Calculated properties

* Zn4CdMgS6 (R3), gallium incorporated on the cadmium sublattice (Ga_{Cd}), 1 out of 4: HSE06 (remark: doubtful: the cell isn't fully relaxed) theoretical largest energy gap near the Fermi level 2.463 eV, theoretical HOMO-LUMO energy gap ΔEHL 0.391 eV, net magnetic moment of the simulation cell (spin only) 1 μ_B, maximum local spin moment 0.277 μ_B
* BiI (P-1), neutral I vacancy (site 3 of 4), 32-atom cell: r2SCAN+D3(BJ) theoretical largest energy gap near the Fermi level 0.488 eV, theoretical HOMO-LUMO energy gap ΔEHL 0.488 eV; vs observed: undoped BiI (C2/m): band gap 0.09 eV (ARPES)
* SnSrLi2Se4 (I-42m): LDA theoretical largest energy gap near the Fermi level 1.552 eV, theoretical HOMO-LUMO energy gap ΔEHL 1.552 eV
* Mo3WSe4Te4 (Pmm2), neutral selenium on the tellurium site (Se_{Te}) (next to 1 Mo and 2 W), supercell of 24 atoms: BEEF-vdW theoretical largest energy gap near the Fermi level 0.812 eV, theoretical HOMO-LUMO energy gap ΔEHL 0.812 eV
* RhPCl2, tellurium incorporated on the phosphorus sublattice (Te_{P}) in a sheet, 1 out of 9: HSE03 theoretical largest energy gap near the Fermi level 1.330 eV, theoretical HOMO-LUMO energy gap ΔEHL 0.823 eV, net magnetic moment of the simulation cell (spin only) 1 μ_B, maximum local spin moment 0.315 μ_B
* NiAsO2 (P1), neutral vacancy on the oxygen sublattice (V_{O}) (site 1 of 4), supercell of 32 atoms: HSEsol (remark: not the ground state; doubtful) theoretical largest energy gap near the Fermi level 1.052 eV, theoretical HOMO-LUMO energy gap ΔEHL 1.052 eV, net magnetic moment of the simulation cell (spin only) 6 μ_B, maximum local spin moment 1.702 μ_B
* GaSc6YN8 (Pmm2), neutral vacancy on the scandium sublattice (V_{Sc}) (site 5 of 6), supercell of 32 atoms: r2SCAN+D3(BJ) (remark: doubtful: the moment doesn't fit the electron count, so bands are partly filled on this k-mesh) theoretical largest energy gap near the Fermi level 0.523 eV, theoretical HOMO-LUMO energy gap ΔEHL 0.000 eV
* MgKRbH4 (I4mm): HSE06 theoretical largest energy gap near the Fermi level 4.434 eV, theoretical HOMO-LUMO energy gap ΔEHL 4.434 eV